Simulation summary

Within PET-OMat-S+D3(BJ) (machine-learned potential), Cs2BiAsO4 (space group C2) is found to have a volume of 23.3 Å³/atom. Within PET-OMat-S (machine-learned potential), rhombohedral AgCuCl<sub>2</sub> (space group R-3m, no. 166) (remark: without LO-TO splitting) is found to have a highest zone-center phonon of 198 cm-1. Within PET-MAD-S 1.6 (machine-learned potential), orthorhombic Na4SbVAs4 (space group I222, orthorhombic) is found to have a formation energy of -0.41 eV/atom. LiNbP3O10H (space group C2) was studied in r²SCAN (remark: doubtful), where its density of states within about 0.4 eV of the Fermi level equals 0.446 states/eV per atom. In the lab, Li2C2 (orthorhombic, Immm) shows a formation enthalpy of -14.2 kcal/mol. Within PET-OMat-S (machine-learned potential), cubic LiC (space group F-43m, no. 216) is found to have a formation energy of 2.33 eV/atom. tetragonal ordered CsTlBr<sub>0.5</sub>Cl<sub>2.5</sub> (space group I4mm, no. 107) (-2.4% uniaxial deformation along [100]) was studied in GGA-PBEsol, where its energy relative to the unstrained cell equals 0.938 meV/atom and its uniaxial stress, positive in tension equals -0.343 GPa. Ba8Sb4OH2 (space group I4/mmm) was studied in GGA-PBEsol, where its shear modulus (Hill average) equals 21.56 GPa, its Young's modulus (Hill average) equals 53.95 GPa, its elastic constant C11 equals 70.55 GPa, its elastic constant C12 equals 19.98 GPa and its elastic constant C13 equals 18.00 GPa. orthorhombic TaWMo<sub>2</sub>Se<sub>8</sub> (space group Pmm2, no. 25) ((010)-plane biaxial strain: +1%) was studied in PBE+D3(BJ), where its energy relative to the unstrained cell equals 2.554 meV/atom and its mean in-plane stress, positive in tension equals 2.102 GPa. When unstrained MnCr2O4 (Fd-3m) is measured, the volume is 10.72 Å³/atom (diffraction). tetragonal MnCr<sub>2</sub>O<sub>4</sub> (manganese(II) chromite) (space group I4<sub>1</sub>md, no. 109) ((100)-plane biaxial strain: +1.5%) was studied in PET-OMat-S (machine-learned potential), where its volume equals 11.6 Å³/atom. Within MACE-MPA-0 (machine-learned potential), monoclinic LuTaO<sub>4</sub> (lutetium orthotantalate) (space group C2, no. 5) is found to have a shear modulus (Hill average) of 59.90 GPa, a Young's modulus (Hill average) of 157.5 GPa, a highest zone-centre vibration of the computed cell of 809.6 cm⁻¹, an energy relative to the P2/c order of 61.15 meV/atom, a Poisson's ratio (Hill average) of 0.315 and a longitudinal speed of sound in a polycrystal of 4.931 km/s. monoclinic OsRuAs<sub>4</sub> (space group P2/m, no. 10) (-1.5% uniaxial deformation along [001]) was studied in HSE (remark: doubtful: the step to a band edge, which was taken from another method's bands, may not hold here), where its theoretical smallest direct gap equals 1.535 eV. Within GGA-PBE, ScInN2 (space group R-3m) (at 2 GPa) (remark: without LO-TO splitting) is found to have a highest zone-center phonon of 571 cm-1.